ZrNbMn2 (I41/amd), no spin by BEEF-vdW → calculated band gap 0.00 eV
tetragonal Mg-Al compound Mg₈Al (I4/mmm, no. 139) by mBEEF → calculated band gap 0.00 eV
1T-NbTe2 (P-3m1), -1.6% uniaxial strain along [11-20] by TASK → calculated band gap 0.00 eV [experiment: unstrained NbTe2 (C2/m): band gap = 0 eV (a metal, no gap)]
BaSrPt2Ga3 (Cm) by HSEsol → calculated band gap 0.00 eV